{"formula": "spinel MnSc₂S₄", "xc": "r2SCAN", "atomic volume [Å³ per atom]": 21.3, "lab value": "volume = 21.30 Å³/atom (diffraction)"}
{"formula": "W₀.₃₈₁Pt₀.₆₁₉Se₂", "sg": "No. 164", "case": "random solid solution", "xc": "r2SCAN+rVV10", "atomic volume [Å³ per atom]": 22.3}